| Compound | Symmetry | System | Theory | Remark | Result | expt. |
|---|---|---|---|---|---|---|
| MgSeTe<sub>2</sub>Zn<sub>2</sub> | Cm | Cl-for-Se substitution (Cl<sub>Se</sub>) (next to 1 Mg and 3 Zn), 25% Cl | r2SCAN meta-GGA | doubtful: the cells may differ in a second way, such as a distortion that only some of them made, so their differences needn't come from the stated change | computed widest gap near the Fermi level 1.283 eV | - |
| hcp Co | P63/mmc | - | WC | - | density of states within about 0.2 eV of the Fermi level 0.893 states/eV per atom; mean Fermi velocity 3.358 10⁵ m/s; spin polarisation near the Fermi level -63.84 %; largest spin moment on one atom 1.653 μB | ordered moment 1.71 μB (powder, for Co) |